DFT results

PET-OMat-S+D3(BJ) (machine-learned potential) predicts that trigonal BInPSb (P3m1) has a volume of 21.6 Å³ per atom. GFN1-xTB (tight binding) gives monoclinic AlGa4InN6 (Cm) a volume of 13.5 Å³ per atom. MACE-MPA-0 (machine-learned potential) gives orthorhombic Al3BNP3 (Amm2) a volume of 15.5 Å³ per atom. rev-vdW-DF2 predicts that W3MoS5Te2Se (Pm) has a volume of 20.4 Å³ per atom. PET-OMat-S (machine-learned potential) predicts that orthorhombic B2Ga2P3Sb (Fmm2) has a volume of 17.5 Å³ per atom. DFT-r2SCAN predicts that tetragonal Ba2O12PbSn4Sr (I4/mmm) has a volume of 13.8 Å³ per atom. MACE-MPA-0 (machine-learned potential) predicts that GeSc2TeS3 (Imm2) has a volume of 23.3 Å³ per atom. r²SCAN+rVV10 predicts that zinc-blende InSb (F-43m) has a volume of 34.8 Å³ per atom. Measurements on it find a volume of 33.98 Å³/atom (diffraction). DFT-PBEsol gives rock-salt AgCl (Fm-3m) a volume of 20.2 Å³ per atom. When it is measured, the volume is 21.33 Å³/atom (diffraction). MEAM (force field) predicts that FeCoNi (C2/m) has a volume of 11.3 Å³ per atom. MEAM (force field) predicts that alpha-Ti has a volume of 17.4 Å³ per atom. Measurements on it find a volume of 17.66 Å³/atom (diffraction). DFT-PBE predicts that monoclinic Bi2CsO4Tl (C2) has a volume of 26.1 Å³ per atom.